DFT results

According to DFT (PBE), cubic perovskite cesium strontium trifluoride (remark: without LO-TO splitting) has a highest phonon wavenumber at q = 0 (without LO–TO splitting) of 318 1/cm. According to PET-OMAD-S (machine-learned potential), ordered Cd0.5Hg0.5Se (#160) (-3% biaxial strain in (0001), no Poisson relaxation) has a strain energy per atom of 19.58 meV/atom and an average of the two in-plane principal stresses (tension taken as positive) of -3.913 GPa. According to r2SCAN meta-GGA, Tl6SiGeF14 (#65) (at a pressure of 4.5 GPa) has a V/N of 15.3 Å^3/atom. At the DFT-LDA level, δ-hafnium(III) nitride shows a N(E) within ~0.2 eV of E_F of 0.285 states/eV per atom. According to MACE-MPA-0 (machine-learned potential), bismuth orthotantalate (BiTaO4) (#65) has a V/N of 14.6 Å^3/atom. Experiment gives BiTaO4 (Pnna) a volume of 13.72 Å³/atom (diffraction). At the CHGNet 0.3.0 (machine-learned potential) level, MnP-type NiSi (Pnma) (+1.2% uniaxial strain along [001]) (remark: doubtful: it relaxed to a cell whose proportions differ from the given one's by over 8%; without LO-TO splitting) shows a highest phonon wavenumber at q = 0 (without LO–TO splitting) of 285 1/cm. Experiment gives NiSi (Pnma) a highest zone-centre phonon of 398 cm⁻¹ (film, Raman scattering at room temperature). According to optB88-vdW, rhombohedral Al4C3 (R-3m) (-2% uniaxial strain along [0001]) has a calculated band gap E_g of 1.41 eV. Experiment gives unstrained Al4C3 (R-3m) a band gap of 3.0 eV (approximate value). At the HSE06 hybrid DFT level, AlInGa2O6 (#164) (-0.5% biaxial strain parallel to (0001)) shows a calculated band gap E_g of 3.93 eV. According to HSE06@PBE, HfPtS2Se2 (#6) (+6.75% shear deformation between [010] and [100]) has a calculated direct band gap of 1.274 eV. At the DFT (PBE) level, lead zirconate titanate 50/50 (Pb2ZrTiO6) (#99) (remark: doubtful) shows an effective mass of electrons of 0.93 mₑ. At the DFT (PBEsol) level, Sr2HgCrS4 (#123) (+3% shear deformation between [001] and [100]) shows an orientationally averaged effective hole mass (harmonic average) of 0.152 mₑ, a highest spin magnetic moment among all atomic sites of 2.800 μB, a strain energy per atom of 0.091 meV/atom and a shear stress σ_s of 0.042 GPa. At the GW (G0W0 from PBE) level, ScBiO2Te (I4mm) (-3% biaxial strain in the (110) plane, other dimensions held) shows a calculated band gap E_g of 1.65 eV. According to PET-OMAD-S (machine-learned potential), TiGe (#216) (remark: doubtful: the cell is unstable against strain in DFT) has a second-order elastic constant C11 of 53.91 GPa, a second-order elastic constant C12 of 67.11 GPa and a second-order elastic constant C44 of -15.48 GPa. According to DFT (PBEsol), Au5Ag (#10) has a N(E) within ~0.2 eV of E_F of 0.270 states/eV per atom. At the DFT (PBEsol) level, Co3Pd3In2Bi2 (Pmm2) shows a net magnetic moment μ of 0.27 Bohr magnetons per atom. At the DFT-LDA level, hexagonal close-packed osmium (+1% biaxial strain parallel to (11-20)) shows a N(E) within ~0.2 eV of E_F of 0.598 states/eV per atom, an average Fermi velocity of 7.976 10⁵ m/s, a strain energy per atom of 7.978 meV/atom and an average of the two in-plane principal stresses (tension taken as positive) of 9.278 GPa.